According to BEEF-vdW, the YScSe₂(112̄0) surface [R3m] (5.7 Å film) (remark: doubtful: it includes the strain energy of another functional's geometry) has a surface energy σ of 0.92 J m-2. At the MACE-MPA-0 (machine-learned potential) level, Ta₆NbCo₆ [R3̄m] shows an atomic volume of 14.4 Å³ per atom. At the MACE-MPA-0 (machine-learned potential) level, neutral antisite Pt on the Au sublattice (next to 8 Au and 4 Pt) in PtAu₃ [Pmmm] (32-atom cell, Pt-rich) shows a ΔEf of 0.16 eV. At the DFT-LDA level, Zn on the Si site (site 1 of 3) in Co₃Ni₂Si₁₀ [I4/mmm] (10% Zn) shows a DOS within ~0.4 eV of EF of 0.348 states/eV per atom. According to GGA-PBEsol, Nb₂VO₆ [C2/m] has a net magnetic moment μ of 0.33 Bohr magnetons per atom. According to HSE06+D3(BJ), an atomically thin sheet of TaMo₃S₄Se₄ [Pm] (2 layers) has a DOS within ~0.2 eV of EF of 0.187 states/eV per atom. According to GGA-PBEsol, B substituting for C (next to 5 Ti and 1 Zr) in TiZrCN [P4mm] (1 in 8) has a DOS within ~0.4 eV of EF of 0.259 states/eV per atom. According to r2SCAN+D4, N on the O site (2-fold site) in CuSO₃ [C2/m] (1 in 18) (remark: doubtful: it includes the strain energy of another functional's geometry) has a substitution energy of 3.87 eV. According to HISS, Zn substituting for Mn in CaMnF5 [C2/c] (1 in 4) (remark: not the ground state; doubtful) has a calculated largest eigenvalue gap in the neighborhood of the Fermi level of 2.718 eV. According to MS0, Ta₅Ru₇ [P3̄m1] (remark: doubtful: it includes the strain energy of another functional's geometry) has a formation energy per atom of -0.14 eV atom⁻¹. At the GGA-PBEsol level, Ce₂GdMn₆Si₆ [Fmmm] shows a formation energy per atom of -0.62 eV atom⁻¹. At the r²SCAN level, the CoPt₂Cu(110) surface [P4/mmm] (5.7 Å film) shows a net magnetic moment μ of 0.75 Bohr magnetons per atom. At the HISS level, the LiTbSe₂(112̄0) surface [R3̄m] (4.0 Å film) shows a net magnetic moment μ of 1.50 Bohr magnetons per atom. At the r²SCAN level, the MgPtNiAl(110) surface [F4̄3m] (4.3 Å film) shows an average nearest-neighbor distance of 2.535 Å, a slab thickness between the outermost nuclei of 2.913 Å and a shortest interatomic distance d_min of 2.499 Å. According to HSE06+D3, InRhBr₆ [C2] (remark: doubtful) has a directionally averaged hole effective mass (harmonic mean) of 2.109 m0. At the HSE level, Sn on the Sb site (site 7 of 8) in ordered In₀.₇₅Al₀.₂₅Sb [Cm] (1 in 16) (remark: doubtful: the k-mesh, or the interpolation on it, may be too coarse) shows a calculated largest eigenvalue gap in the neighborhood of the Fermi level of 0.432 eV. At the DFT-LDA level, a neutral Ga vacancy in MgLaCuGa [F-43m] (32-atom cell, from the pure elements) (remark: doubtful: it includes the strain energy of another functional's geometry) shows a ΔEf of 1.14 eV. At the rVV10 level, MnTa₂S₆ [C2/m] (remark: without LO-TO splitting) shows a highest-frequency Γ mode without LO–TO splitting of 414 cm^-1. At the HSE level, P on the O site in tetragonal zircon BiVO₄ (1 in 24) shows a c lattice constant of 6.502 Å, an avg. dopant–NN distance of 2.242 Å and a ΔV/V (per-atom volumes) of 8.905 %. According to GGA-PBEsol, V₃CrFe₁₀ [Amm2] has a formation energy per atom of -0.07 eV atom⁻¹. According to PBEsol+D3, S on the P site in InGa₃PAs₃ [P3m1] (1 in 4) (remark: doubtful: it includes the strain energy of another functional's geometry) has a substitution energy of -0.08 eV. At the HSE level, the (010) surface of Mg2SiO4 [Fddd] (9.3 Å film) shows a calculated energy band gap of 5.50 eV. In the lab, bulk Mg2SiO4 (forsterite, Pnma) shows a band gap of 8.8 eV. At the r²SCAN level, a neutral Pd-on-Sb antisite in Pd3Sb2S2 [I213] (28-atom cell) (remark: doubtful: the cells may differ in a second way, such as a distortion that only some of them made, so their differences needn't come from the stated change) shows a DOS within ~0.4 eV of EF of 0.321 states/eV per atom. According to r²SCAN, Rh substituting for Ge (site 2 of 2) in GeSe2 [Fdd2] (1 in 12) has a substitution energy of 0.90 eV. At the HSE level, the KMoPO₅Cl(100) surface [P4/nmm] (12.9 Å film) shows an E_vac − E_CBM of 3.91 eV. According to DFT-LDA, a neutral Y vacancy in YNiGa [Pnma] (24-atom cell) has a DOS within ~0.4 eV of EF of 0.692 states/eV per atom. According to PET-MAD-S 1.6 (machine-learned potential), beta-LiSn has an atomic volume of 21.0 Å³ per atom. In the lab, LiSn (P2/m) shows a volume of 20.53 Å³/atom (diffraction). At the GGA-PBEsol level, neutral interstitial Tl in Fr₂ScTlBr₆ [Fm3̄m] (30-atom cell, from the pure elements) shows a ΔEf of 1.98 eV. At the HSE level, CaC2 [P42/mnm] shows an atomic volume of 17.3 Å³ per atom. When CaC2 (P-1) is measured, the volume is 16.32 Å³/atom (diffraction). According to DFT-LDA, Sb on the Cd site in Mg₂CdZnSe₄ [P3m1] (1 in 4) (remark: doubtful: it includes the strain energy of another functional's geometry) has a substitution energy of 2.63 eV. At the DFT-LDA level, the beta-KBH₄(100) surface (9.3 Å film) (remark: doubtful: it includes the strain energy of another functional's geometry) shows a surface energy σ of 0.28 J m-2. At the PBEsol+DMFT level, RuCo₂Ni [R3m] shows a largest long-lived d-shell local moment in the paramagnetic state of 0.849 μB, a maximum instantaneous local moment of a d shell of 1.646 μB and an effective mass enhancement of 2.032.